DFT results

* Bi$_{2}$SO$_{5}$ in P1, at a pressure of 5 GPa: HSE06 volume 13.4 Å³/atom
* Ti$_{3}$Ru$_{4}$Ni$_{2}$Al$_{3}$ in P$\bar{3}$m1: MACE-MPA-0 (machine-learned potential) volume 13.8 Å³/atom
* wurtzite CdSe in P63mc, -2.4% uniaxial strain along [1-100]: optB88-vdW volume 29.8 Å³/atom; vs measured: unstrained CdSe (P63mc): volume 28.05 Å³/atom (diffraction)
* C$_{6}$Cl$_{4}$BrNO in P2$_{1}$: rVV10 volume 17.3 Å³/atom
* C$_{12}$H$_{16}$CdN$_{2}$S$_{8}$ in C2/m: rVV10 volume 13.7 Å³/atom
* C2F6Hg2O6S2 in P-1, at 6 GPa: LDA volume 11.4 Å³/atom; vs measured: C2F6Hg2O6S2 (P-1) at ambient pressure: volume 15.53 Å³/atom (diffraction)
* TaNbNi$_{2}$Si$_{2}$ in Pmn2$_{1}$, at a pressure of 4 GPa: PET-MAD-S 1.6 (machine-learned potential) volume 13.0 Å³/atom
* Mn$_{2}$CoIn in F$\bar{4}$3m, +2.4% biaxial strain parallel to (001): PET-OMat-S (machine-learned potential) volume 14.5 Å³/atom
* Ca$_{2}$Au$_{2}$AsSb in P3m1, +3% biaxial strain parallel to (0001): MACE-MPA-0 (machine-learned potential) volume 24.4 Å³/atom
* TiCoAl in P$\bar{6}$2m: SevenNet-l3i5 (machine-learned potential) volume 13.4 Å³/atom
* VNi$_{2}$ in I4/mmm: LDA volume 10.9 Å³/atom; vs measured: VNi2 (Immm): volume 11.57 Å³/atom (diffraction)
* PdF$_{3}$ in R$\bar{3}$c, +3.6% biaxial strain parallel to (10$\bar{1}$0): r2SCAN volume 13.5 Å³/atom; vs measured: unstrained PdF3 (R-3c): volume 12.78 Å³/atom (diffraction)
* Nb$_{2}$V$_{3}$Fe in R$\bar{3}$m: PBEsol volume 14.2 Å³/atom
* D022 ZrAl$_{3}$: PBEsol volume 17.3 Å³/atom
* Pb$_{2}$HgS$_{2}$Te in Cm: PET-MAD-S 1.6 (machine-learned potential) volume 30.4 Å³/atom
* ScB$_{3}$N$_{4}$ in Cm: PET-OMat-S (machine-learned potential) volume 8.7 Å³/atom